Fe3Li4Ge (No. 155) was studied in GGA-PBE, where its net magnetic moment μ equals 0.83 μB per atom.

Within r²SCAN, Ni2BaP2O8 (No. 148) (+0.5% biaxial strain in the (10-10) plane) is found to have a net magnetic moment μ of 0.00 μB per atom.

Within GGA-PBEsol, Pt3Co3Fe2 (No. 47) is found to have a net magnetic moment μ of 1.52 μB per atom.

Within GGA-PBE, CoRu2Sc3Ge3 (No. 38) is found to have a net magnetic moment μ of 0.00 μB per atom.

Within r²SCAN, tetrataenite (FeNi) (+3% uniaxial strain along [001]) is found to have a net magnetic moment μ of 1.73 μB per atom. As measured, unstrained Fe0.5Ni0.5 (alloy, Fm-3m) has a saturation moment per atom of 1.65 μB (magnetisation).

Ba2TiRuO6 (C2/m) (on the lattice of Ba2PbRuO6) was studied in revTPSS, where its net magnetic moment μ equals 0.20 μB per atom.

Within GGA-PBEsol, MnMg4O5 (No. 139) (-1% biaxial strain in the (001) plane) is found to have a net magnetic moment μ of 0.47 μB per atom.

Within GGA-PBE, Mn2Cu3Ga (P63/mmc) is found to have a net magnetic moment μ of 0.00 μB per atom.

Within PBEsol+U, a free-standing 2D crystal of VS2 (+3% biaxial strain in its plane) is found to have a net magnetic moment μ of 0.33 μB per atom.

CrLiOS (No. 156) was studied in HSE (remark: not the ground state), where its net magnetic moment μ equals 0.75 μB per atom.

Within PBE+D3(BJ), VMoS4 (No. 187) (-0.5% biaxial strain in the (0001) plane) is found to have a net magnetic moment μ of 0.12 μB per atom.

Within GGA-PBE, Ni (Fm-3m) (+1.6% biaxial strain in the (111) plane) is found to have a net magnetic moment μ of 0.62 μB per atom. In experiments on unstrained Ni (Fm-3m), the saturation moment per atom is 0.6 μB (bulk).

Within GGA-PBEsol, CdMnO4 (No. 74) (at 9 GPa) is found to have a net magnetic moment μ of 0.49 μB per atom.

Within DFT-LDA, VTi3O8 (No. 115) (+1.5% uniaxial strain along [001]) is found to have a net magnetic moment μ of 0.08 μB per atom.

Fe4CrB2Si (No. 140) (at 10 GPa) was studied in GGA-PBE, where its net magnetic moment μ equals 0.66 μB per atom.

cubic perovskite FeBaO3 was studied in HSE, where its net magnetic moment μ equals 0.80 μB per atom. Measurements on it find a saturation moment per atom of 0.7 μB (cubic perovskite, powder, in a saturating field, magnetisation).

Within GGA-PBE, Nb2WVO8 (Pmmm) is found to have a net magnetic moment μ of 0.21 μB per atom.

Zr6Fe7Al16 (Fm-3m) was studied in GGA-PBE, where its net magnetic moment μ equals 0.05 μB per atom.

Within PBE+rVV10L+U, BaFeF4 (Cmc21) (spins alternating (001) planes) is found to have a net magnetic moment μ of 0.00 μB per atom.

Within PW91, CuCo (No. 8) is found to have a net magnetic moment μ of 0.76 μB per atom.

RuCoPtRh (P4mm) was studied in GGA-PBEsol (remark: doubtful), where its net magnetic moment μ equals 0.38 μB per atom.

VSeTe (No. 164) (P-3m1 order with 10% unlike pairs) was studied in PBE+D3(BJ), where its net magnetic moment μ equals 0.29 μB per atom.

BiMn2PO6 (R3m) was studied in GGA-PBE, where its net magnetic moment μ equals 0.80 μB per atom.

Within rev-vdW-DF2, Mn2P2S3Se3 (No. 8) (-0.5% biaxial strain in the (001) plane) is found to have a net magnetic moment μ of 0.00 μB per atom.